compound, symmetry, system, functional, mean atomic volume [Å³ per atom], experiment
Tl, P63/mmc, -, DFT (PBE), 31.1, "volume 28.04 Å³/atom (5 K, diffraction)"
Nb5C2N3, Immm, (001) plane strained biaxially by +1.2%, DFT (PBE), 11.2, -
CoNi4Si10, Immm, (100) plane strained biaxially by -3%, r2SCAN meta-GGA, 12.3, -
titanium aluminide, P3m1, -, DFT (PBE), 16.9, -